DFT results

At the DFT (PBE) level, Ag2SeBr6 [Fm-3m] (remark: doubtful) shows an average ε_∞ of 6.449 and a n_∞ (orientational average) of 2.539.
According to optB86b-vdW, MnFeNi6 [P4/mmm] has a ΔH_f of -0.09 eV atom⁻¹.
At the HSEsol level, Li₂NbO₆V [R-3] shows a computed band-gap energy of 2.43 eV.
At the r2SCAN meta-GGA level, Ba₂MnO₆V [P4/mmm] shows a net spin moment of 0.40 μB/atom.
According to PBE+D3(BJ), BrClN₂Zr₂ [Pmm2] (remark: doubtful; without LO-TO splitting) has a highest Γ-point phonon frequency of 645 1/cm.
According to optB86b-vdW, B2 ZnZr (remark: without LO-TO splitting) has a highest Γ-point phonon frequency of 177 1/cm.
According to HSE06 hybrid DFT, MoSSe₃W [Cm] has a computed band-gap energy of 1.30 eV.
According to DFT (PBE), hafnium zirconate [I4₁/a] has a ΔH_f of -3.49 eV atom⁻¹.
According to DFT (PBEsol), O₆SrTi₂Zr [P4/mmm] (remark: without LO-TO splitting) has a highest Γ-point phonon frequency of 818 1/cm.
According to DFT (PBEsol), Hf₂N₃V [Immm] (spin-paired calculation) has a volume per atom of 10.6 Å^3/atom.
At the LAK level, Co₂Fe₃Mn [P4/mmm] (-3% equibiaxial strain in (001)) shows an electronic density of states near the Fermi level (within about 0.2 eV) of 0.360 states/eV per atom, a spin polarization ratio near the Fermi energy of -16.81 % and a maximum atom-resolved spin moment of 3.034 μ_B.
At the DFT (PBEsol) level, TlGa2AlP4 [Cm] (at 1.5 GPa) shows a computed band-gap energy of 1.04 eV.
At the CHGNet 0.3.0 (machine-learned potential) level, hexagonal gallium monophosphide (-2% equibiaxial strain in (10-10)) shows a ΔE vs. the undeformed cell of 4.220 meV/atom and a mean in-plane stress σ_∥ (positive = tensile) of -1.566 GPa.
At the DFT (PBEsol) level, lithium gallium diselenide [Ibam] shows a ΔH_f of -0.81 eV atom⁻¹.
According to DFT (PBE), AlAsGa₂N₂ [P3m1] has a compression modulus of 101 GPa.
According to DFT (PBE), CoPZr [F-43m] has a mass density of 6.493 g cm⁻³, a mean nearest-neighbor separation of 2.469 Å, a lattice parameter a of 5.701 Å and a ⟨d_NN⟩ (P site, 4-fold coordination) of 2.469 Å.
According to PET-OMat-S (machine-learned potential), rutile NbO2 [P42/mnm] has a volume per atom of 12.3 Å^3/atom. Measurements on NbO2 (I41/a) find a volume of 11.71 Å³/atom (diffraction).
At the SevenNet-l3i5 (machine-learned potential) level, LiO₆SbSr₃ [R-3c] shows a single-crystal elastic constant C44 of 39.62 GPa, a Poisson's ratio ν_H in the Hill approximation of 0.279, a longitudinal wave speed c_L in a polycrystal of 5.433 km s⁻¹, a shear sound speed (polycrystalline) of 3.008 km s⁻¹ and a θ_D from elastic constants of 408.6 K.
According to DFT (PBE), SeTa₃Te₅ [Cm] has a volume per atom of 25.5 Å^3/atom.
At the PET-MAD-S 1.6 (machine-learned potential) level, C₂SiZr [P6₃mc] shows a compression modulus of 158 GPa.
At the DFT (PBE) level, Cd4S3Se [Pm] shows a volume per atom of 26.5 Å^3/atom.
According to DFT (PBEsol), Al₂N₇Sc₅ [I-4m2] has an electron effective mass of 1.01 m_0.
According to PBEsol+D3, a free-standing 2D crystal of dibismuth triselenide has an electron affinity χ of 5.02 eV.
According to r2SCAN+rVV10, CMoNZr [P3m1] (uniaxial strain ε = -3% along [0001]) has an electronic density of states near the Fermi level (within about 0.2 eV) of 0.542 states/eV per atom and a Fermi-surface average of v_F of 3.651 10⁵ m/s.
According to DFT-LDA, a free-standing 2D crystal of SSeSn has an ionisation energy of 6.19 eV.
According to DFT (PBE), Mg₇Zr [Fm-3m] has a lowest zone-center optical phonon frequency (negative if imaginary) of 88.72 1/cm.
At the DFT (PBEsol) level, B1 magnesium monosulfide (-1% equibiaxial strain in (001)) shows a static dielectric constant ε_0 of 14.2. Experimentally, unstrained MgS (rock salt, Fm-3m) has a static permittivity of 11.
At the PET-OMAD-S (machine-learned potential) level, AgW₂ [Fmmm] (uniaxial strain ε = +1.5% along [100]) shows a volume per atom of 16.0 Å^3/atom.
According to DFT (PBEsol), CuK₃O₂ [Pn-3m] (at 4 gigapascals) has a volume per atom of 16.9 Å^3/atom.
According to SevenNet-0 (machine-learned potential), Hf₂OP₂Ti [I4/mmm] has a single-crystal elastic constant C44 of 44.90 GPa, a Poisson's ratio ν_H in the Hill approximation of 0.317, a longitudinal wave speed c_L in a polycrystal of 5.224 km s⁻¹, a shear sound speed (polycrystalline) of 2.704 km s⁻¹ and a θ_D from elastic constants of 357.2 K.
According to DFT (PBE), Al₃GaO₆ [Cm] (+1.5% equibiaxial strain in (010)) (remark: without LO-TO splitting) has a highest Γ-point phonon frequency of 753 1/cm.
According to r2SCAN meta-GGA, diamond-cubic Ge [Fd-3m] has a shear modulus (VRH average) of 55.18 GPa, an E_Hill of 132.3 GPa, a single-crystal elastic constant C11 of 127.9 GPa, a single-crystal elastic constant C12 of 45.93 GPa and a single-crystal elastic constant C44 of 67.35 GPa. When it is measured, the shear modulus is 52 GPa (300 K), the Young's modulus is 131.6 GPa (isotropic aggregate from single-crystal data), the C11 is 129 GPa (single crystal, 300 K), the C12 is 48.3 GPa (single crystal, 300 K) and the C44 is 67.1 GPa (diamond structure).